First-principles data

formula; symmetry; system; theory; remark; result; observed
CoMnNi3Pt3; Pmmm; (2+2) SL; revPBE; -; net spin moment 1.06 μB/atom; -
O8TiV2W; P2; (2+2) SL; SCAN; -; maximum local spin moment 1.823 Bohr magnetons; -
CuNiPt; P3m1; -; PET-OMat-S (machine-learned potential); -; average volume per atom 13.0 Å³ per atom; -
O6SSeSr2; P-1; (2+2) SL; MACE-MPA-0 (machine-learned potential); -; bulk modulus K 52 GPa; -
MoWS3Se; P3m1; 2 + 2 superlattice; PBE+D3(BJ); -; average volume per atom 17.9 Å³ per atom; -
BiSbSeTe2; -; 2D sheet, two monolayers stacked with a 180° twist, tellurium above selenium; PBEsol+D3; doubtful; IP 4.82 eV; -
S2Se2SnV; P3m1; (2+2) SL; DFT-PBE; -; net spin moment 0.18 μB/atom; -
Hf2HgO6Zn; R-3; (2+2) SL; DFT-PBEsol; -; effective mass of electrons 0.39 m0; -
HgS2Zn; P3m1; -; Stillinger-Weber (force field); -; average volume per atom 22.3 Å³ per atom; -
In3GaAl2Sb3As3; Pmm2; 1 + 1 superlattice; MACE-MPA-0 (machine-learned potential); -; "isotropic shear modulus μ (Hill approximation) 22.37 GPa; Young's modulus (Voigt–Reuss–Hill average) 58.44 GPa; highest Γ-point phonon frequency of the simulation cell 303.5 1/cm; polycrystalline Poisson's ratio ν (Hill average) 0.306; hardness (Vickers, empirical estimate) 3.378 GPa; longitudinal wave velocity of the polycrystalline aggregate 4.020 km/s"; -
AsCd2EuSb; P-3m1; (2+2) SL; DFT (LDA); -; "density of states N(E) averaged over approximately E_F ± 0.4 eV 0.555 states/eV per atom; electron spin polarization in an energy window around E_F 75.04 %; maximum local spin moment 6.772 Bohr magnetons"; -
CdHgSeTe; Pmm2; -; PET-OMat-S (machine-learned potential); -; average volume per atom 33.5 Å³ per atom; -
fluorite-type BaCl2; -; -; DFT (LDA); -; bulk modulus K 40 GPa; BaCl2 (Pnma): bulk modulus 47.2 GPa
Ag2Se; Fm-3m; -; DFT-PBEsol; -; average volume per atom 20.8 Å³ per atom; Ag2Se (P212121): volume 19.86 Å³/atom (290 K, diffraction)
β-As2Mg3; P-3m1; -; DFT-PBEsol; -; average volume per atom 21.0 Å³ per atom; As2Mg3 (Pn-3m): volume 22.70 Å³/atom (diffraction)
chalcopyrite AlGaN2; -; -; GW (G₀W₀@PBE); -; calculated energy band gap 4.07 eV; -
MgO6Sn2Zn; Pm; (1+1) SL; DFT-PBEsol; -; hole eff. mass (directional harmonic avg.) 2.485 m0; -
Ge3SSe2SnTe; Pm; (1+1) SL; DFT (LDA); -; hole eff. mass (directional harmonic avg.) 0.426 m0; -
ClNTh; P4/nmm; -; PET-MAD-S 1.6 (machine-learned potential); -; bulk modulus K 82 GPa; -
wurtzite GaP; P63mc; -; GW (G₀W₀@PBE); -; calculated energy band gap 1.91 eV; GaP (wurtzite, P63mc): band gap 2.13 eV (nanostructure, 4 K)
Al2BrILi2P2; P3m1; (2+2) SL; DFT-PBE; doubtful: it includes the strain energy of another functional's geometry; enthalpy of formation -0.20 eV atom⁻¹; -
Si3H; -; sheet; DFT (LDA); -; EA 3.95 eV; -
InY2; P63/mmc; -; LAK; doubtful; density of states N(E) averaged over approximately E_F ± 0.4 eV 0.961 states/eV per atom; -
AuSb2Sn2; Pban; (2+2) SL; DFT-PBE; -; mean nearest-neighbour (NN) distance of antimony for a coordination number of 4 3.023 angstrom; -